Formula; Space group; Case; Method; Remark; Calculated width of the largest electronic gap close to EF [eV]; Calculated highest occupied to lowest unoccupied eigenvalue gap [eV]; expt.
dialuminum trisulfide; R-3c; neutral aluminum-site vacancy (V_Al), periodic cell with 30 atoms; revPBE; doubtful: the moment doesn't fit the electron count, so bands are partly filled on this k-mesh; 2.102; 0.000; undoped Al2S3 (α, P61): band gap = 4.1 eV (300 K)
ordered Cd0.5Zn0.5Se; P3m1; iodine incorporated on the selenium sublattice (I_Se) (next to 3 Cd and 1 Zn), 1-in-18 replacement; PBE+D3(BJ); -; 0.615; 0.000; undoped Cd0.5Zn0.5Se (alloy, F-43m): band gap = 2.1 eV (experimental value quoted from Adachi's 2009 compilation)